Q: What does GW (G0W0 from LDA) give for cubic PbCsBr₃ (space group Pm-3m)?
A: The computed band gap is 2.48 eV.

Experiment gives ScCuS2 (P3m1) at ambient pressure a band gap of 2.05 eV (powder, diffuse reflection spectroscopy).
Q: What does r²SCAN give for ScCuS2 (space group P3m1) (at 1.5 GPa)?
A: The computed band gap is 1.18 eV.

In the lab, LiBr (Fm-3m) shows a band gap of 7.6 eV (NaCl structure).
Task: estimate the GW (G0W0 from PBE) result for NaCl-type LiBr.
Answer: computed band gap 7.32 eV

Task: estimate the PBEsol result for In2Ga2Al3As7 (space group I-4m2).
Answer: computed band gap 0.69 eV

Task: estimate the PBEsol result for monoclinic PtCoGeSi (space group Pm).
Answer: computed band gap 0.00 eV

Q: What does HSE06@PBE give for trigonal ordered In₀.₂₅Ga₀.₇₅Te (space group P3m1) (-1% [1-100] uniaxial strain)?
A: The computed band gap is 0.59 eV.

Q: What does SCAN give for Zr2S3Te (space group Pmn21) (-2% biaxial strain in the (010) plane)?
A: The computed band gap is 0.00 eV.

Task: estimate the PBE result for hexagonal Hg₆HfMg (space group P-6m2) (-2.25% [0001] uniaxial strain).
Answer: computed band gap 0.00 eV